First-principles data

Hf2IrSi2 [C2/m], pressurized to 4 GPa
functional: r2SCAN meta-GGA
unit cell dimension a: 9.960 Å
b: 3.938 Å
length of lattice vector c: 9.320 Å
density ρ: 12.51 g/cm^3
mean NN distance: 2.499 Å
smallest first-neighbour distance of hafnium: 2.663 Å

orthorhombic SiSe2, (001) biaxial strain, ε = +3%
functional: rev-vdW-DF2
mean atomic volume: 29.3 Å3/atom
experimental value: unstrained SiSe2 (Ibam): volume 28.25 Å³/atom (diffraction)

Nb5Cu [P4/mmm]
functional: DFT (PBEsol)
elastic tensor component C33: 270.6 GPa
elastic tensor component C44: 31.65 GPa
Poisson's ratio (Hill): 0.390
longitudinal sound velocity v_l (polycrystalline): 5.210 km s⁻¹
transverse sound velocity v_t of the polycrystalline aggregate: 2.211 km s⁻¹
elastic Debye temperature θ_D: 292.1 K

MoP2 [Cmc21]
functional: SevenNet-l3i5 (machine-learned potential)
bulk modulus K: 167 GPa
experimental value: bulk modulus 238 GPa (equation-of-state fit to compression data)

BaZnGa2Ge [I-4m2]
functional: BLYP
density of states within about 0.2 eV of the Fermi energy: 0.307 states/eV per atom

YUBi2 [P4/mmm]
functional: PBEsol+SOC
density of states within about 0.2 eV of the Fermi energy: 1.725 states/eV per atom
maximum local spin moment: 2.039 μ_B
largest orbital moment magnitude on any atom: 3.718 μ_B

Fe3CoMnNi [P4mm]
functional: optB86b-vdW
magnetization M: 1.79 μ_B/atom

Ti2Ru4Ni2Al3Si [I4mm], (001) biaxial strain, ε = -2%
functional: PET-OMat-S (machine-learned potential)
mean atomic volume: 13.0 Å3/atom

Mg2HgSSe2 [Cmc21], constrained to the Cd2HgSSe2 lattice
functional: DFT (PBEsol)
electron effective mass: 0.16 mₑ

La3RuSn [Pm-3m]
functional: PET-OMat-S (machine-learned potential)
frequency of the lowest Γ-point optical mode (negative values denote imaginary frequencies): -68.96 cm-1

In8Al2P8BiSb [Pm], constrained to the In8Al2As8BiSb lattice
functional: r2SCAN meta-GGA
mean NN distance: 2.589 Å
mean distance d_avg of the 4 nearest atoms from the P site: 2.629 Å

CuCo5 [Cmmm]
functional: mBEEF
density of states within about 0.2 eV of the Fermi energy: 0.700 states/eV per atom
spin polarisation near the Fermi level: -61.81 %
maximum local spin moment: 1.853 μ_B

C16H2Br2F10N4 [P-1], pressurized to 6 GPa
functional: GW (G0W0 from HSE06)
calculated direct band gap: 4.017 eV

C6H7IO3 [P1]
functional: HSE06+D3
density ρ: 2.239 g/cm^3
mean NN distance: 1.209 Å
unit cell dimension a: 5.796 Å
length of lattice vector c: 6.197 Å
mean first-shell distance at the I site: 2.126 Å

CaTiN2 [P3m1]
functional: HSE06 hybrid DFT
electron effective mass: 1.89 mₑ

Sn2Pb2GeSTe4 [Imm2], (001) biaxial strain, ε = -0.5%
functional: HSE06@PBE
calculated direct band gap: 0.939 eV